GGA-PBE gives tetragonal CaCu2Ge2 (calcium copper germanide) [I4/mmm] an atomic volume of 18 Å3/atom.

Measurements on MnO4Se (Pnma) find a volume of 13.39 Å³/atom (diffraction). rev-vdW-DF2 predicts that orthorhombic MnO4Se [Pnma] (remark: not the ground state) has an atomic volume of 13 Å3/atom.

GGA-PBEsol gives trigonal HfWN2 (hafnium tungsten nitride) [P3m1] an atomic volume of 13 Å3/atom.

r²SCAN+rVV10 predicts that monoclinic NiPS3 [C2/m] ((001) biaxial strain, ε = -0.5%) has an atomic volume of 18 Å3/atom.

SevenNet-l3i5 (machine-learned potential) predicts that Nb2CN [R-3m] (+2.4% biaxial strain in the (0001) plane) has an atomic volume of 11 Å3/atom.

Measurements on CoSi2 (Fm-3m) find a volume of 12.87 Å³/atom (diffraction). PW91 predicts that fluorite-type CoSi2 has an atomic volume of 13 Å3/atom.

Experimentally, RuO2 (P42/mnm) has a volume of 10.45 Å³/atom (diffraction). GFN1-xTB (tight binding) predicts that RuO2 [P42/mnm] has an atomic volume of 11 Å3/atom.

Measurements on unstrained MoN (P63mc) find a volume of 10.01 Å³/atom (diffraction). SevenNet-0 (machine-learned potential) gives MoN [P63/mmc] (-0.8% uniaxial strain along [11-20]) an atomic volume of 10 Å3/atom.

PET-OMat-S (machine-learned potential) gives monoclinic GeSiZr [C2/c] (-1.2% uniaxial strain parallel to [001]) an atomic volume of 17 Å3/atom.

r²SCAN predicts that orthorhombic ordered Mg0.4Cd0.2Zn0.4O [Imm2] has an atomic volume of 13 Å3/atom.

GGA-PBEsol predicts that rhombohedral NaMoO2 (sodium molybdenum oxide) [R-3m] ((11-20) biaxial strain, ε = +1.5%) has an atomic volume of 10 Å3/atom.

MACE-MPA-0 (machine-learned potential) predicts that monoclinic ordered Ba0.5Ca0.5Mg2P2 [P2/m] ((100) biaxial strain, ε = +3%) has an atomic volume of 24 Å3/atom.